{"formula": "tetragonal YOs₂P₂", "sg": "I4/mmm", "xc": "DFT-HSE06", "remark": "without LO-TO splitting", "highest-frequency Γ mode without LO–TO splitting [1/cm]": 477}
{"formula": "tetragonal Cu₂ZnSiTe₄", "sg": "I-4", "xc": "PET-OMat-S (machine-learned potential)", "remark": "without LO-TO splitting", "highest-frequency Γ mode without LO–TO splitting [1/cm]": 328}
{"formula": "rutile SnO2", "sg": "P42/mnm", "case": "+0.8% uniaxial strain along [110]", "xc": "rigid-ion Morse (force field)", "remark": "without LO-TO splitting", "highest-frequency Γ mode without LO–TO splitting [1/cm]": 849, "observed": "unstrained SnO2 (rutile, P42/mnm): highest zone-centre phonon 782 cm⁻¹ (single crystal, B2g)"}
{"formula": "orthorhombic Zr₆Ta₃Ir₂Rh", "sg": "Cmmm", "case": "+0.75% biaxial strain in the (100) plane", "xc": "DFT-PBEsol", "remark": "without LO-TO splitting", "highest-frequency Γ mode without LO–TO splitting [1/cm]": 213}
{"formula": "hexagonal KLiTe", "sg": "P-6m2", "xc": "WC", "remark": "without LO-TO splitting", "highest-frequency Γ mode without LO–TO splitting [1/cm]": 371}
{"formula": "tetragonal CaGaIn₅", "sg": "P4/mmm", "xc": "PET-MAD-S 1.6 (machine-learned potential)", "remark": "without LO-TO splitting", "highest-frequency Γ mode without LO–TO splitting [1/cm]": 169}
{"formula": "B2 RhAl", "sg": "Pm-3m", "case": "+2% uniaxial strain along [110]", "xc": "PET-OMat-S (machine-learned potential)", "remark": "without LO-TO splitting", "highest-frequency Γ mode without LO–TO splitting [1/cm]": 284}
{"formula": "gamma-Ge₃N₄", "sg": "Fd-3m", "case": "-2% uniaxial strain along [001]", "xc": "DFT-r2SCAN", "remark": "without LO-TO splitting", "highest-frequency Γ mode without LO–TO splitting [1/cm]": 864, "observed": "unstrained Ge3N4 (Fd-3m): highest zone-centre phonon 854 cm⁻¹ (polycrystal, Raman)"}
{"formula": "tetragonal Y₄FeRuNi₂", "sg": "I4/mmm", "case": "-2.25% biaxial strain in the (110) plane", "xc": "DFT-r2SCAN", "remark": "without LO-TO splitting", "highest-frequency Γ mode without LO–TO splitting [1/cm]": 230}
{"formula": "pyrite-type GeN₂", "case": "+0.5% biaxial strain in the (001) plane", "xc": "DFT-r2SCAN", "remark": "without LO-TO splitting", "highest-frequency Γ mode without LO–TO splitting [1/cm]": 977}
{"formula": "monoclinic InGaAl₄N₃P₃", "sg": "Cm", "case": "-1.5% uniaxial strain along [100]", "xc": "SevenNet-l3i5 (machine-learned potential)", "remark": "without LO-TO splitting", "highest-frequency Γ mode without LO–TO splitting [1/cm]": 613}
{"formula": "beta-PbO₂", "sg": "P4₂/mnm", "case": "-1.2% biaxial strain in the (100) plane", "xc": "PET-OMAD-S (machine-learned potential)", "remark": "without LO-TO splitting", "highest-frequency Γ mode without LO–TO splitting [1/cm]": 600, "observed": "unstrained PbO2 (P42/mnm): highest zone-centre phonon 653 cm⁻¹ (Raman)"}
{"formula": "triclinic As₄O₇", "sg": "P-1", "xc": "DFT-HSE06", "remark": "without LO-TO splitting", "highest-frequency Γ mode without LO–TO splitting [1/cm]": 890}
{"formula": "Rh2O3(II)-type Al₂O₃", "xc": "DFT-PBEsol", "remark": "without LO-TO splitting", "highest-frequency Γ mode without LO–TO splitting [1/cm]": 786, "observed": "Al2O3 (corundum, R-3c): highest zone-centre phonon 751 cm⁻¹ (ceramic, Raman backscattering)"}
{"formula": "tetragonal Pd₂InSn", "sg": "P4/mmm", "xc": "DFT-HSE06", "remark": "without LO-TO splitting", "highest-frequency Γ mode without LO–TO splitting [1/cm]": 157}
{"formula": "tetragonal Na₂AgNbO₄", "sg": "I-42m", "xc": "DFT-r2SCAN", "remark": "without LO-TO splitting", "highest-frequency Γ mode without LO–TO splitting [1/cm]": 807}
{"formula": "tetragonal IrRhPt₁₀", "sg": "I4/mmm", "xc": "DFT-r2SCAN", "remark": "without LO-TO splitting", "highest-frequency Γ mode without LO–TO splitting [1/cm]": 203}
{"formula": "rhombohedral BaIn₂PbCl₆", "sg": "R3", "case": "on the lattice of SrIn2PbCl6", "xc": "PET-MAD-S 1.6 (machine-learned potential)", "remark": "without LO-TO splitting", "highest-frequency Γ mode without LO–TO splitting [1/cm]": 238}
{"formula": "cubic LiCu₃TiSe₄", "sg": "P-43m", "xc": "HISS", "remark": "without LO-TO splitting", "highest-frequency Γ mode without LO–TO splitting [1/cm]": 356}
{"formula": "cubic CaSc₃N", "sg": "Pm-3m", "xc": "DFT-r2SCAN", "remark": "without LO-TO splitting", "highest-frequency Γ mode without LO–TO splitting [1/cm]": 299}
{"formula": "SrAgZn", "sg": "P4/nmm", "xc": "PET-MAD-S 1.6 (machine-learned potential)", "remark": "without LO-TO splitting", "highest-frequency Γ mode without LO–TO splitting [1/cm]": 142}
{"formula": "tetragonal FePt₂Pd", "sg": "P4/mmm", "xc": "PET-OMat-S (machine-learned potential)", "remark": "not the ground state; without LO-TO splitting", "highest-frequency Γ mode without LO–TO splitting [1/cm]": 244}
{"formula": "VNi5", "sg": "Cmmm", "xc": "MACE-MPA-0 (machine-learned potential)", "remark": "without LO-TO splitting", "highest-frequency Γ mode without LO–TO splitting [1/cm]": 266}
{"formula": "tetragonal MgY₂Cu", "sg": "P4/mmm", "xc": "HISS", "remark": "without LO-TO splitting", "highest-frequency Γ mode without LO–TO splitting [1/cm]": 227}